C₈H₂₆Al₂N₄ (P1̄), at 1.5 GPa; MACE-MPA-0+D3(BJ) (machine-learned potential); cell volume per atom: 8.3 A^3/atom
neptunium trichloride (P6₃/m); DFT-HSE06; strong-absorption onset (α = 10 μm⁻¹): 3.278 eV; optical reflectivity at a wavelength of 589 nm: 15.70 %; optical constant n at 589 nm: 2.313; extinction coefficient at 589 nm: 0.000; optical constant n at 193 nm: 2.287; extinction coefficient at 193 nm: 0.327
SiNH6F (R3m); HSE06+BSE; Eb (lowest direct exciton): 1.247 eV; spectral position of the lowest-energy bright exciton: 5.631 eV; strong-absorption onset (α = 10 μm⁻¹): 5.584 eV; optical reflectivity at a wavelength of 589 nm: 5.792 %; optical constant n at 589 nm: 1.634
Hf₅Co₄Ge (P4/mmm); DFT-HSE06; DOS near EF (about ±0.2 eV): 0.294 states/eV per atom; spin polarisation in the vicinity of the Fermi level: 13.81 %; largest on-site spin moment: 1.696 μ_B
CdHg₃STe₃ (Amm2), +1% biaxial strain in the (001) plane; optPBE-vdW; cell volume per atom: 34.7 A^3/atom
Ta7Pt6 (R-3m), -1.5% uniaxial strain along [11-20], other dimensions held; DFT-r2SCAN; nearest-neighbor distance averaged over all atoms: 2.662 Å; shortest center-to-vertex distance in the Pt coordination polyhedron: 2.537 Å; maximum distance from Pt to its first-shell neighbors: 3.167 Å
mercury(II) molybdate (P2/c); DFT-HSE06; mass density: 7.583 g cm⁻³; nearest-neighbor distance averaged over all atoms: 1.871 Å; lattice parameter a: 5.208 Å; unit-cell parameter b: 5.989 Å; c lattice constant: 5.063 Å; β (conventional cell): 90.87 degrees
Pb₃Zn₂S₅ (I4/mmm); DFT-PBEsol; cell volume per atom: 22.4 A^3/atom
orthorhombic cesium lead bromide; DFT-r2SCAN; cell volume per atom: 38.5 A^3/atom; vs measured: volume = 39.83 Å³/atom (diffraction)
W₃Co₃Al₂ (R32); DFT-HSE06; calculated bandgap: 0.00 eV
zirconium germanate (I4₁/a); mBJ; calculated bandgap: 5.31 eV
Ti₂Ag₃ (I4/mmm); revTPSS; DOS near EF (about ±0.2 eV): 0.795 states/eV per atom; spin polarisation in the vicinity of the Fermi level: 4.87 %; largest on-site spin moment: 0.728 μ_B
CaSb (P63/mmc), +3% biaxial strain in the (0001) plane; DFT-r2SCAN; lattice parameter a: 4.935 Å
NaSrHgBi (F4̄3m), -3% biaxial strain in the (001) plane; DFT-PBEsol; calculated bandgap: 0.20 eV
Hf₄TeSe₃ (P1); DFT-r2SCAN; energy relative to the C2 ordering: -7.080 meV atom⁻¹
BaMnSb2O8 (C2/m), spins up-up-down; GAM; largest on-site spin moment: 2.972 μ_B; energy difference ΔE with respect to the FM-initialised solution: -4.933 meV per Mn atom